DFT results

Formula	Space group	measured	Functional	Result
InB5N6	No. 8	-	MACE-MPA-0 (machine-learned potential)	shear modulus (VRH average) 110.9 GPa; aggregate Young's modulus Y (VRH) 276.1 GPa; largest normal-mode wavenumber at the simulation cell's Brillouin-zone center 1107 cm⁻¹
Al4N3F3	No. 5	-	PET-MAD-S 1.6+D3(BJ) (machine-learned potential)	shear modulus (VRH average) 92.44 GPa; aggregate Young's modulus Y (VRH) 229.1 GPa; ν_H 0.239; aggregate compressional wave velocity V_P 8.675 km/s; transverse wave speed c_T in a polycrystalline solid 5.078 km/s; elastic-constant Debye temperature T_D 789.1 K
Sn3GeTe4	Pm-3m	-	DFT-PBEsol	shear modulus (VRH average) 34.32 GPa; aggregate Young's modulus Y (VRH) 83.44 GPa
Na6SO5	No. 143	-	DFT-PBEsol	shear modulus (VRH average) 14.30 GPa; aggregate Young's modulus Y (VRH) 38.68 GPa; largest normal-mode wavenumber at the simulation cell's Brillouin-zone center 859.9 cm⁻¹; enthalpy of mixing ΔH_mix from the P-62m end members NaO and NaS 3.063 meV/atom; ν_H 0.352; aggregate compressional wave velocity V_P 5.022 km/s
CdTe	-	shear modulus = 14.2 GPa, Young's modulus = 37 GPa (zincblende), C11 = 56.2 GPa (zinc blende, 77 K), C12 = 36.9 GPa (300 K), C44 = 19.5 GPa, Poisson's ratio = 0.4	bond-order (force field)	shear modulus (VRH average) 15.76 GPa; aggregate Young's modulus Y (VRH) 41.39 GPa; elastic stiffness coefficient c11 51.97 GPa; elastic stiffness coefficient c12 29.48 GPa; elastic stiffness coefficient c44 19.75 GPa; ν_H 0.313
ordered Al0.75In0.25N	No. 65	-	DFT-PBE	shear modulus (VRH average) 156.6 GPa; aggregate Young's modulus Y (VRH) 380.4 GPa
CuPt	P4/mmm	CuPt (R-3m): Debye temperature = 313.6 K (calorimetric, specific heat below 30 K)	EAM (force field)	shear modulus (VRH average) 52.01 GPa; aggregate Young's modulus Y (VRH) 143.2 GPa; ν_H 0.377; aggregate compressional wave velocity V_P 3.958 km/s; transverse wave speed c_T in a polycrystalline solid 1.760 km/s; elastic-constant Debye temperature T_D 252.8 K
Hf2TiVO8	P-1	-	SevenNet-l3i5 (machine-learned potential)	shear modulus (VRH average) 90.17 GPa; aggregate Young's modulus Y (VRH) 237.4 GPa; largest normal-mode wavenumber at the simulation cell's Brillouin-zone center 765.7 cm⁻¹; enthalpy of mixing ΔH_mix from the C2/m end members Ti3VO8 and Hf3VO8 4.412 meV/atom; ν_H 0.316; aggregate compressional wave velocity V_P 6.937 km/s
ordered Ga0.5Al0.5Sb0.875As0.125	No. 160	-	PET-MAD-S 1.6 (machine-learned potential)	shear modulus (VRH average) 28.68 GPa; aggregate Young's modulus Y (VRH) 72.72 GPa; elastic stiffness coefficient c11 96.08 GPa; elastic stiffness coefficient c12 33.10 GPa; elastic stiffness coefficient c13 27.16 GPa; elastic stiffness coefficient c33 102.5 GPa
MgZnGeO4	Imma	-	SevenNet-0 (machine-learned potential)	shear modulus (VRH average) 73.87 GPa; aggregate Young's modulus Y (VRH) 192.7 GPa; largest normal-mode wavenumber at the simulation cell's Brillouin-zone center 719.2 cm⁻¹; ν_H 0.304; aggregate compressional wave velocity V_P 7.197 km/s; transverse wave speed c_T in a polycrystalline solid 3.816 km/s
BiNa6SbO8	No. 3	-	DFT-PBE	shear modulus (VRH average) 40.61 GPa; aggregate Young's modulus Y (VRH) 100.2 GPa; largest normal-mode wavenumber at the simulation cell's Brillouin-zone center 605.5 cm⁻¹; enthalpy of mixing ΔH_mix from the P2/c end members Na3BiO4 and Na3SbO4 0.706 meV/atom; ν_H 0.233; aggregate compressional wave velocity V_P 4.991 km/s
NiPdGe2	No. 31	-	MACE-MPA-0 (machine-learned potential)	shear modulus (VRH average) 44.25 GPa; aggregate Young's modulus Y (VRH) 118.1 GPa
TiSiC2	No. 186	-	SevenNet-0 (machine-learned potential)	shear modulus (VRH average) 68.00 GPa; aggregate Young's modulus Y (VRH) 182.5 GPa; elastic stiffness coefficient c11 319.2 GPa; elastic stiffness coefficient c12 161.3 GPa; elastic stiffness coefficient c13 143.5 GPa; elastic stiffness coefficient c33 228.8 GPa
Te2MoO9	P-3m1	-	PET-OMat-S (machine-learned potential)	shear modulus (VRH average) 146.2 GPa; aggregate Young's modulus Y (VRH) 342.6 GPa; elastic stiffness coefficient c11 398.6 GPa; elastic stiffness coefficient c12 52.11 GPa; elastic stiffness coefficient c13 103.4 GPa; elastic stiffness coefficient c33 262.7 GPa
SnCdCu2O4	No. 12	-	DFT-PBEsol	shear modulus (VRH average) 32.23 GPa; aggregate Young's modulus Y (VRH) 88.88 GPa
HfV3Si4Ge4	C222	-	SevenNet-0 (machine-learned potential)	shear modulus (VRH average) 45.19 GPa; aggregate Young's modulus Y (VRH) 123.1 GPa; largest normal-mode wavenumber at the simulation cell's Brillouin-zone center 340.1 cm⁻¹; enthalpy of mixing ΔH_mix from the F222 end members VSiGe and HfSiGe 15.96 meV/atom
ordered Ta0.75Nb0.25	No. 225	-	MACE-MPA-0 (machine-learned potential)	shear modulus (VRH average) 29.08 GPa; aggregate Young's modulus Y (VRH) 82.92 GPa; largest normal-mode wavenumber at the simulation cell's Brillouin-zone center 171.0 cm⁻¹; ΔH_mix from the Im-3m end members Nb and Ta -3.564 meV/atom; ν_H 0.425; aggregate compressional wave velocity V_P 3.940 km/s
MgGeN2	P3m1	-	DFT-PBEsol	shear modulus (VRH average) 70.87 GPa; aggregate Young's modulus Y (VRH) 182.0 GPa; elastic stiffness coefficient c11 253.9 GPa; elastic stiffness coefficient c12 99.97 GPa; elastic stiffness coefficient c13 69.88 GPa; elastic stiffness coefficient c33 275.0 GPa
ordered In0.5Al0.5P0.25As0.75	No. 38	-	DFT-PBEsol	shear modulus (VRH average) 33.54 GPa; aggregate Young's modulus Y (VRH) 86.16 GPa
NiPd2RuGe2	No. 115	-	MACE-MPA-0 (machine-learned potential)	shear modulus (VRH average) 32.62 GPa; aggregate Young's modulus Y (VRH) 91.17 GPa; elastic stiffness coefficient c11 164.2 GPa; elastic stiffness coefficient c12 144.9 GPa; elastic stiffness coefficient c13 122.4 GPa; elastic stiffness coefficient c33 236.9 GPa
Al2Ga2GeO8	No. 12	-	MACE-MPA-0 (machine-learned potential)	shear modulus (VRH average) 86.31 GPa; aggregate Young's modulus Y (VRH) 218.2 GPa; ν_H 0.264; aggregate compressional wave velocity V_P 7.535 km/s; transverse wave speed c_T in a polycrystalline solid 4.266 km/s; elastic-constant Debye temperature T_D 642.7 K
Cu2InAlO4	C2/m	-	DFT-PBE	shear modulus (VRH average) 52.56 GPa; aggregate Young's modulus Y (VRH) 140.0 GPa; ν_H 0.332; aggregate compressional wave velocity V_P 6.087 km/s; transverse wave speed c_T in a polycrystalline solid 3.053 km/s
ordered Mg0.5Zn0.5O	No. 115	-	PET-OMat-S (machine-learned potential)	shear modulus (VRH average) 45.61 GPa; aggregate Young's modulus Y (VRH) 121.5 GPa; enthalpy of mixing ΔH_mix from the F-43m end members ZnO and MgO -11.71 meV/atom
Al3In3AuCuCo2	No. 6	-	PET-OMat-S (machine-learned potential)	shear modulus (VRH average) 41.20 GPa; aggregate Young's modulus Y (VRH) 108.1 GPa; largest normal-mode wavenumber at the simulation cell's Brillouin-zone center 345.1 cm⁻¹; enthalpy of mixing ΔH_mix from the Pm end members Co2Au2In3Al3 and Co2Cu2In3Al3 21.14 meV/atom